DFT results

Compound  Space group  Case  Method  Remark  Result  experiment
Ca2Ir3Rh  #166  -  PBEsol  -  cell volume per atom 17.4 A^3/atom  -
Ir3Rh  P4/mmm  Cu substituting for Ir (next to 12 Ir), 1 in 24  r²SCAN  -  a 2.706 Å; unit-cell parameter c 7.658 Å; average bond length at the dopant site (12 nearest neighbors) 2.701 Å; per-atom volume change ΔV/V_0 -0.486 %  -
TaRuRhGa  #119  -  PBEsol  -  calculated energy gap 0.00 eV  -
Au7In3  P-3c1  Hg substituting for Au (next to 7 Au and 3 In), 1 in 42  LDA  -  density of states within about 0.4 eV of the Fermi energy 0.262 states/eV per atom  -
InGa7P6As2  #8  -  PET-OMat-S (machine-learned potential)  -  heat of formation -0.36 eV atom⁻¹  -
K2N2Cl  #12  -  r²SCAN  -  shortest interatomic distance d_min 1.166 Å  -
ScRh2PtB  #10  Ag-on-Pt substitution (Ag_Pt), 1 in 6  r²SCAN  -  density of states within about 0.4 eV of the Fermi energy 0.287 states/eV per atom  -
TaNbSi  #69  (110) facet, 6.6 Å film  PET-MAD-S 1.6 (machine-learned potential)  -  specific surface energy 2.68 J/m²  -
NbW2S5Te  -  neutral vacancy on the W sublattice (V_W) (next to 4 S and 2 Te) in a sheet, 27-atom cell, from the pure elements  r²SCAN+SOC  doubtful: it includes the strain energy of another functional's geometry  formation enthalpy 4.44 eV  -
chalcopyrite (CuFeS2)  -  -  PET-OMat-S (machine-learned potential)  not the ground state  heat of formation -0.29 eV atom⁻¹  formation enthalpy = -190.4 kJ/mol (tetragonal, 298 K)
ZrTiN2  P-3m1  (10-10) surface, 9.0 Å film  HSE06  -  density of states within about 0.2 eV of the Fermi energy 0.279 states/eV per atom  -
Ga2Al2NP3  #6  As-on-N substitution (As_N) (next to 2 Al and 2 Ga), 1 in 4  HSE06  -  calculated widest gap in the density of states around E_F 1.375 eV; calculated E_LUMO − E_HOMO 1.375 eV  -
VCl3  #162  -  r²SCAN+D3(BJ)  -  a 5.998 Å; unit-cell parameter c 5.795 Å  -
Fe2Sb3  #167  (10-11) facet, 10.4 Å film  PBEsol  -  density of states within about 0.2 eV of the Fermi energy 0.816 states/eV per atom; spin polarisation in the vicinity of the Fermi level -19.21 %; max. atomic spin moment m_s 2.254 Bohr magnetons  -
Hf6C3N2O  #12  (100) facet, 20.5 Å film  r²SCAN+rVV10  -  calculated energy gap 0.00 eV  -
MgZnBi  #12  -  vdW-DF3-opt2  -  density of states within about 0.2 eV of the Fermi energy 0.263 states/eV per atom  -
Ag2ZnSnS2Te2  #42  neutral vacancy on the Ag sublattice (V_Ag), 32-atom cell, from the pure elements  PBEsol+D3(BJ)  doubtful: it includes the strain energy of another functional's geometry  formation enthalpy 0.09 eV  -
Ni2SnSb  #187  (11-20) facet, 5.9 Å film  r²SCAN  -  specific surface energy 1.24 J/m²  -
Li2GeO3  Imm2  -  r²SCAN  -  electron band mass 0.48 m_e  -
auricupride (AuCu3)  -  Zn-on-Cu substitution (Zn_Cu), 1 in 24  r²SCAN+rVV10  -  density of states within about 0.4 eV of the Fermi energy 0.289 states/eV per atom  -
Ti2RhC  #166  S-on-C substitution (S_C), 1 in 7  r²SCAN  -  a 3.032 Å; unit-cell parameter c 19.66 Å; average bond length at the dopant site (6 nearest neighbors) 2.301 Å; per-atom volume change ΔV/V_0 2.898 %  -
ordered Hg0.6Zn0.4Te  #119  -  rMS-RPBEl  doubtful: it includes the strain energy of another functional's geometry  heat of formation -0.29 eV atom⁻¹  -
HfNb2Ga2  #127  -  PET-OMAD-S (machine-learned potential)  -  isotropic shear modulus μ (Hill approximation) 85.10 GPa; E_VRH 212.6 GPa; single-crystal elastic constant C11 256.1 GPa; single-crystal elastic constant C12 84.89 GPa; single-crystal elastic constant C13 92.72 GPa; single-crystal elastic constant C33 219.3 GPa  -
SrZnO2  R-3m  -  r²SCAN  -  calculated energy gap 2.73 eV  SrZnO2 (Pnma): band gap = 3.95 eV (nanostructure, optical absorption edge)